Heusler TiRu2Al [Fm-3m] by PET-OMat-S (machine-learned potential) → E_f -0.74 eV per atom
Al4NAsSb2 [R3m] by DFT-LDA → E_f -0.17 eV per atom
indium gallium phosphide InGa₂P₃ [C222] by GGA-PBEsol (remark: doubtful) → E_f -0.32 eV per atom
Ba3ZrTi2O9 [P4/mmm] by WC (remark: doubtful: it includes the strain energy of another functional's geometry) → E_f -3.42 eV per atom
iron platinum boride FePtB [Ima2] by DFT-LDA (remark: doubtful: it includes the strain energy of another functional's geometry) → E_f -0.12 eV per atom
ZrSiO₄ [P2₁/c] by GGA-PBEsol → E_f -2.99 eV per atom; vs experiment: ZrSiO4 (I41/amd): formation enthalpy -2024 kJ/mol (298 K, NIST-JANAF thermochemical tables)
lutetium manganese aluminum arsenide LuMn₂AlAs [I4mm] by SevenNet-0 (machine-learned potential) → E_f -0.48 eV per atom
Ca₃AsSb [Pm3̄m] by SevenNet-0 (machine-learned potential) → E_f -0.92 eV per atom
magnesium silver phosphide MgAg₆P₄ [P6̄m2] by r²SCAN (remark: doubtful: it includes the strain energy of another functional's geometry) → E_f 0.16 eV per atom
W-Ag compound W₃Ag [Pm3̄m] by GGA-PBEsol → E_f 0.50 eV per atom
ordered Sr₀.₅Ca₀.₅SnO₃ [P4/mmm] by SevenNet-0 (machine-learned potential) → E_f -2.17 eV per atom
NbSiC₂ [P6₃mc] by PET-OMat-S (machine-learned potential) → E_f 0.14 eV per atom
Cd₂OS [P3m1] by GGA-PBE (remark: doubtful: it includes the strain energy of another functional's geometry) → E_f -0.70 eV per atom
K2LiBiI6 [Fm-3m] by GGA-PBEsol → E_f -1.15 eV per atom
Mn-Fe-Pt compound Mn₂FePt₉ [P4/mmm] by GGA-PBEsol (remark: doubtful: it includes the strain energy of another functional's geometry) → E_f -0.26 eV per atom
Mo₃NbS₄Se₄ [Pm] by vdW-DF-cx (remark: doubtful: it includes the strain energy of another functional's geometry) → E_f -0.96 eV per atom